Calculations on Na$_5$Sm$_2$NbO$_8$ in P2/m, #10 with HSE06 hybrid DFT (remark: 4f levels left out) yield a computed minimum vertical gap between the valence and conduction bands of 5.36 eV.
With HSE06 hybrid DFT, we obtain for strontium diazide in I4/mcm, #140 a computed minimum vertical gap between the valence and conduction bands of 4.21 eV.
Calculations on K6Lu5VO12 in R3m with r²SCAN+U yield a computed minimum vertical gap between the valence and conduction bands of 1.48 eV.
Calculations on SeOBr2 in P212121 with HSE06 hybrid DFT yield a computed minimum vertical gap between the valence and conduction bands of 3.52 eV.
Calculations on Rb$_2$Sr$_2$NF$_3$ in R$\bar{3}$m, #166 with HSE06 hybrid DFT yield a computed minimum vertical gap between the valence and conduction bands of 2.13 eV.
Calculations on CdP8Te in Pc with r²SCAN+rVV10 yield a computed minimum vertical gap between the valence and conduction bands of 0.25 eV.
With HSE06 hybrid DFT, we obtain for ScSeBr in R3m, #160 a computed minimum vertical gap between the valence and conduction bands of 3.65 eV.
With r²SCANh, we obtain for Lu$_2$AgTaO$_6$ in R3, #146 a computed minimum vertical gap between the valence and conduction bands of 4.39 eV, a theoretical density of 9.04 g/cm³ and a formation energy with respect to competing phases of 62 meV/atom.
Calculations on BaCrO3 in I4/mcm with r2SCAN meta-GGA yield a computed minimum vertical gap between the valence and conduction bands of 0.20 eV.
With HSE06 hybrid DFT, we obtain for Be$_{11}$C$_4$N$_2$ in P$\bar{4}$m2, #115 a computed minimum vertical gap between the valence and conduction bands of 2.36 eV.
Calculations on Cu$_2$InGaSe$_4$ in I$\bar{4}$, #82 with HSE06 hybrid DFT yield a computed minimum vertical gap between the valence and conduction bands of 1.12 eV.
Calculations on CsPb$_2$BrF$_4$ in P4/mmm, #123 with HSE06 hybrid DFT yield a computed minimum vertical gap between the valence and conduction bands of 3.98 eV.
Calculations on Li$_3$BeZn$_2$As$_3$ in Imm2, #44 with HSE06 hybrid DFT yield a computed minimum vertical gap between the valence and conduction bands of 2.02 eV.
With HSE06 hybrid DFT, we obtain for K$_3$OCl in R$\bar{3}$, #148 a computed minimum vertical gap between the valence and conduction bands of 2.43 eV.
With HSE06 hybrid DFT, we obtain for Tl3BiCl6 in P42/m a computed minimum vertical gap between the valence and conduction bands of 3.69 eV.
With rev-vdW-DF2, we obtain for ditellurium bromide in C2/m, #12 a computed minimum vertical gap between the valence and conduction bands of 0.91 eV.
Calculations on copper metagermanate in Pnma, #62 with r2SCAN meta-GGA yield a computed minimum vertical gap between the valence and conduction bands of 1.70 eV. When CuGeO3 (dehydrated dioptase type, R-3) is measured, the band gap is 3.47 eV (powder, 300 K, UV-VIS reflectance).
Calculations on CsTl$_4$BrCl$_4$ in P$\bar{3}$m1, #164 with HSE06 hybrid DFT yield a computed minimum vertical gap between the valence and conduction bands of 3.46 eV.
With r²SCANh, we obtain for Li2ZnO2 in Fdd2 a computed minimum vertical gap between the valence and conduction bands of 3.99 eV, a theoretical density of 3.82 g/cm³ and a formation energy with respect to competing phases of 42 meV/atom.
Calculations on BaLu$_2$ZnO$_5$ in I4/mcm, #140 with HSE06 hybrid DFT yield a computed minimum vertical gap between the valence and conduction bands of 5.09 eV.
With HSE06 hybrid DFT, we obtain for RbBaHfTaO$_6$ in F$\bar{4}$3m, #216 a computed minimum vertical gap between the valence and conduction bands of 4.32 eV.
Calculations on Fe$_2$WO$_6$ in Fdd2, #43 with r²SCAN+U yield a computed minimum vertical gap between the valence and conduction bands of 1.75 eV.
With HSE06 hybrid DFT, we obtain for Rb3LuF6 in Fm-3m a computed minimum vertical gap between the valence and conduction bands of 7.57 eV.
With r²SCANh, we obtain for calcium hafnium oxide in R3c, #161 a computed minimum vertical gap between the valence and conduction bands of 6.23 eV, a theoretical density of 6.83 g/cm³ and a formation energy with respect to competing phases of 16 meV/atom.